{"compound": "triclinic K2Li8NbVO10", "space_group": "P1, No. 1", "method": "DFT (r2SCAN)", "theoretical energy gap [eV]": 2.52}
{"compound": "hexagonal ZnIn2SnO6", "space_group": "P-6m2, No. 187", "method": "DFT (r2SCAN)", "remark": "doubtful: it includes the strain energy of another functional's geometry", "formation enthalpy [eV atom⁻¹]": -1.61}
{"compound": "cubic SrTiO3", "space_group": "Pm-3m", "method": "DFT (LDA)", "remark": "doubtful", "direction-averaged hole mass mh (harmonic mean) [m0]": 1.155}
{"compound": "MoNiSi", "space_group": "F-43m", "method": "DFT (PBEsol)", "average DOS within approximately ±0.2 eV of the Fermi level [states/eV per atom]": 1.232, "average Fermi velocity [10⁵ m/s]": 2.114, "spin polarisation near the Fermi level [%]": 13.82, "largest single-site spin moment (m_max) [Bohr magnetons]": 0.643}
{"compound": "HfGeO4", "space_group": "P-4m2", "method": "PBE0", "theoretical energy gap [eV]": 3.12}
{"compound": "monoclinic B5NP4", "space_group": "Cm, No. 8", "system": "under uniaxial strain of -2% in the [010] direction", "method": "DFT (PBEsol)", "d_max from P to its first coordination shell [Å]": 1.998, "average lateral strain [%]": 0.243}
{"compound": "trigonal HgTe", "space_group": "P3_221, No. 154", "system": "(0001)-plane biaxial strain: +0.75%", "method": "DFT (PBEsol)", "energy difference ΔE with respect to the unstrained lattice [meV/atom]": 0.417, "direction-averaged in-plane stress σip (positive for tension) [GPa]": 0.294}
{"compound": "tetragonal MnCoNi4Al4", "space_group": "P4mm, No. 99", "system": "(001)-plane biaxial strain: +3%", "method": "LAK", "average DOS within approximately ±0.2 eV of the Fermi level [states/eV per atom]": 0.390, "spin polarisation near the Fermi level [%]": -11.98, "largest single-site spin moment (m_max) [Bohr magnetons]": 3.621}
{"compound": "pyrargyrite (Ag3SbS3)", "method": "DFT (PBEsol)", "theoretical min. direct gap [eV]": 0.968}
{"compound": "diamond-cubic Ge", "space_group": "Fd-3m", "method": "DFT (r2SCAN)", "remark": "without LO-TO splitting", "highest optical phonon frequency at Γ [1/cm]": 298, "observed": "highest zone-centre phonon = 301 cm⁻¹ (Raman spectroscopy)"}
{"compound": "orthorhombic KScHf2O6", "space_group": "Amm2, No. 38", "method": "RPBE", "theoretical energy gap [eV]": 3.36}
{"compound": "LaFe4P12", "space_group": "Im-3", "system": "-1.6% uniaxial strain along [111]", "method": "RPBE", "theoretical energy gap [eV]": 0.00, "observed": "unstrained LaFe4P12 (Im-3): band gap = 0 eV (a metal, no gap)"}
{"compound": "orthorhombic CaTiO3", "space_group": "Pnma", "system": "-1% biaxial strain in the (001) plane", "method": "DFT (r2SCAN)", "average electron effective mass [m0]": 0.79}
{"compound": "rhombohedral NiBrI", "space_group": "R3m, No. 160", "system": "(0001)-plane biaxial strain: +4.5%", "method": "rev-vdW-DF2", "unit-cell parameter a [Å]": 3.968, "c lattice constant [Å]": 17.82, "volumetric mass density [g/cm^3]": 5.444, "mean nearest-neighbour (NN) spacing [Å]": 2.673, "shortest Ni–neighbor distance in the first coordination shell [Å]": 2.653, "d_max from Ni to its first coordination shell [Å]": 2.715}
{"compound": "MnCo3", "space_group": "Pm-3m", "method": "DFT (LDA)", "average DOS within approximately ±0.2 eV of the Fermi level [states/eV per atom]": 1.397, "average Fermi velocity [10⁵ m/s]": 2.779, "spin polarisation near the Fermi level [%]": 37.20, "largest single-site spin moment (m_max) [Bohr magnetons]": 1.756, "observed": "Co0.75Mn0.25 (alloy, Fm-3m): ordered moment = 0.6 μB (for Co, average moment)"}
{"compound": "tetragonal ordered AlP0.25As0.75", "space_group": "I-42m, No. 121", "method": "DFT (PBE)", "theoretical min. direct gap [eV]": 1.501}